Simulation summary

Crystal & Symmetry & System & Theory & Remark & Result & expt. \\
\hline
CrRh(110) surface & P4/mmm, No. 123 & 11.1 Å slab & r2SCAN+SOC & doubtful: the reference from which the result counts may be unsound & surface formation energy 1.30 J/m2 & - \\
Cu2Ni3Ge2 & R-3m & neutral H interstitial, 28-atom cell, from the pure elements & HSE06 & doubtful: it includes the strain energy of another functional's geometry & defect formation energy 0.38 eV & - \\
In6Bi2SbSe3 & C2/m, No. 12 & - & r2SCAN & - & average volume per atom 27.5 Å³ per atom & - \\
KB3H8 & P2_1/m, No. 11 & - & PBEsol & - & a-axis length 5.149 Å; unit-cell parameter b 7.966 Å; cell length c 5.548 Å; cell angle beta (conventional cell) 93.72 degrees & a = 5.573, b = 8.128, c = 5.323 Å (221 K, synchrotron powder X-ray diffraction, on the paper's own axes) \\
famatinite Cu3SbS4 & I-42m & N substituting for S, 6.25% N & r2SCAN+SOC & - & electronic DOS in a window of about ±0.4 eV centered on the Fermi energy 0.321 states/eV per atom & - \\
NaH3N2C2O3 & P2_1/m, No. 11 & - & HSE06 & - & calculated widest gap in the density of states around E_F 3.288 eV; calculated occupied-unoccupied gap 3.288 eV & - \\
tetragonal Fe2B & I4/mcm, No. 140 & substitutional As impurity at the Fe site, 1 in every 16 substituted & r2SCAN+rVV10 & - & ΔE_sub 2.63 eV & - \\
TiTa2Nb5 & I4/mmm, No. 139 & neutral Ti-on-Nb antisite defect (next to 8 Nb), 32-atom host supercell & r2SCAN & - & average outward relaxation of the first-neighbor shell around the defect 0.016 Å; maximum atomic displacement in the host lattice 0.041 Å & - \\
LaCoBN & P4/nmm, No. 129 & - & mBEEF & - & electronic DOS in a window of about ±0.4 eV centered on the Fermi energy 0.258 states/eV per atom & - \\
1T-VS2 & P-3m1, No. 164 & substitutional Sb impurity at the S site, 1 in every 18 substituted & PET-OMat-S (machine-learned potential) & doubtful: it includes the strain energy of another functional's geometry & ΔE_sub 1.32 eV & - \\
CdHg2Te3(010) surface & Cc, No. 9 & 6.9 Å slab & N12 & doubtful: it includes the strain energy of another functional's geometry & surface formation energy 0.14 J/m2 & - \\
CoB(110) surface & I4_1/amd, No. 141 & 4.1 Å slab & SOGGA & - & electron work function 5.29 eV & - \\
wolframite-type ScTaO4 & - & substitutional Lu impurity at the Sc site, 1 in every 4 substituted & PBEsol & - & calculated widest gap in the density of states around E_F 4.133 eV; calculated occupied-unoccupied gap 4.133 eV & - \\
Ta6RhPt5 & Immm, No. 71 & neutral Pt-on-Ta antisite defect (next to 6 Pt, 2 Rh and 4 Ta), 36-atom host supercell & r2SCAN & - & average outward relaxation of the first-neighbor shell around the defect -0.007 Å; maximum atomic displacement in the host lattice 0.045 Å & - \\
fergusonite YNbO4 & C2/c & Ag substituting for Y, 1 in 8 & HSE06 & - & calculated widest gap in the density of states around E_F 3.473 eV; calculated occupied-unoccupied gap 1.454 eV & undoped YNbO4 (C2/c): band gap = 4.1 eV \\
Pb2CdSe3 & P-3m1, No. 164 & - & r2SCAN & - & average volume per atom 27.2 Å³ per atom & - \\
Hf6GaBi2 & P-62m & - & r2SCAN & - & formation energy per atom -0.33 eV atom⁻¹ & - \\
Ga4AlP4As & I-4m2, No. 119 & neutral Al-on-P antisite defect (next to 2 Al and 2 Ga), relative to the pure elements, supercell of 50 atoms & HSE06 & doubtful: it includes the strain energy of another functional's geometry & defect formation energy 4.13 eV & - \\
Ti6RuCu5 & Cm, No. 8 & - & r2SCAN & - & a-axis length 4.371 Å; unit-cell parameter b 13.15 Å; cell length c 5.952 Å & - \\
PbSnSTe(010) surface & P2_1/m, No. 11 & 8.6 Å slab & HSE12 & - & calculated E_g (direct) 1.853 eV & - \\
Sn3Ge5 & Cm, No. 8 & neutral vacant Ge site (site 4 of 5), in the germanium-rich limit, using a cell of 32 atoms & WC & doubtful: it includes the strain energy of another functional's geometry & defect formation energy 1.25 eV & - \\
ScTiO(110) surface & P4/nmm, No. 129 & 8.9 Å slab & PBEsol & - & surface formation energy 1.52 J/m2 & - \\
HfZr3Se12 & Cm, No. 8 & - & MS1 & doubtful: it includes the strain energy of another functional's geometry & energy of mixing ΔE_mix (reference states: HfSe3 and ZrSe3, both in space group P21/m) 0.112 meV per atom & - \\
Ca3Pd2Sn3 & C2/m & - & BEEF-vdW & doubtful: it includes the strain energy of another functional's geometry & formation energy per atom -0.65 eV atom⁻¹ & - \\